3R-NbS2 [#160], (0001) biaxial strain, ε = +0.5% by HSE06+D3(BJ) => electronic DOS in a window of about ±0.2 eV centered on the Fermi energy 0.715 states/eV per atom, mean Fermi velocity ⟨v_F⟩ 2.937 10⁵ m/s, E_strain 0.691 meV/atom, average in-plane stress (tensile positive) 1.365 GPa
BaCo2B2 [I4/mmm] by DFT-PBEsol => electronic DOS in a window of about ±0.2 eV centered on the Fermi energy 0.367 states/eV per atom, G_H 60.66 GPa, Hill-averaged Young's modulus 152.9 GPa, C11 246.8 GPa, C12 70.43 GPa, C13 50.18 GPa
Sc2AsSe [#166] by DFT-HSE06 => electronic DOS in a window of about ±0.2 eV centered on the Fermi energy 0.337 states/eV per atom, mean Fermi velocity ⟨v_F⟩ 6.781 10⁵ m/s
CeAu2In [Fm-3m] by TASK => electronic DOS in a window of about ±0.2 eV centered on the Fermi energy 0.815 states/eV per atom, mean Fermi velocity ⟨v_F⟩ 3.914 10⁵ m/s, DOS spin polarization near E_F 44.75 %, highest spin moment of any atom 0.798 μ_B
Ge2Pb7C [R3m] by HSEsol => electronic DOS in a window of about ±0.2 eV centered on the Fermi energy 0.193 states/eV per atom
ReTaSi [#189] by TPSS => electronic DOS in a window of about ±0.2 eV centered on the Fermi energy 0.661 states/eV per atom
Cd8Al [I4/mmm] by PBEsol+D3(BJ) => electronic DOS in a window of about ±0.2 eV centered on the Fermi energy 0.335 states/eV per atom
Y2SbTe [#123] by WC => electronic DOS in a window of about ±0.2 eV centered on the Fermi energy 0.394 states/eV per atom, mean Fermi velocity ⟨v_F⟩ 6.948 10⁵ m/s
Al2Cd3ZnSr2Si2 [#5] by SG4 => electronic DOS in a window of about ±0.2 eV centered on the Fermi energy 0.244 states/eV per atom
Ti2Ta3 [#139] by LDA+SOC => electronic DOS in a window of about ±0.2 eV centered on the Fermi energy 1.873 states/eV per atom
Li5Mn [#65] by MS-B86bl (remark: not the ground state) => electronic DOS in a window of about ±0.2 eV centered on the Fermi energy 0.555 states/eV per atom, DOS spin polarization near E_F -23.28 %, highest spin moment of any atom 4.347 μ_B
Hf5Ta2 [#139] by r2SCAN+D3(BJ)-ATM => electronic DOS in a window of about ±0.2 eV centered on the Fermi energy 1.357 states/eV per atom
Zn2AgCu [#225], lattice fixed to that of PdAgZn2 by revTPSS => electronic DOS in a window of about ±0.2 eV centered on the Fermi energy 0.245 states/eV per atom, mean Fermi velocity ⟨v_F⟩ 13.86 10⁵ m/s
HfZr2C3 [#71] by MS-B86bl => electronic DOS in a window of about ±0.2 eV centered on the Fermi energy 0.140 states/eV per atom
TaGeSi [Fdd2] by PBEsol+SOC => electronic DOS in a window of about ±0.2 eV centered on the Fermi energy 0.283 states/eV per atom
L12 Mn3Ge, +1.2% [001] uniaxial strain by DFT-HSE06 => electronic DOS in a window of about ±0.2 eV centered on the Fermi energy 0.575 states/eV per atom, DOS spin polarization near E_F -53.63 %, highest spin moment of any atom 4.336 μ_B [measured: unstrained Mn3Ge (Pm-3m): ordered moment 0.87 μB (powder, for Mn, saturation magnetisation per Mn)]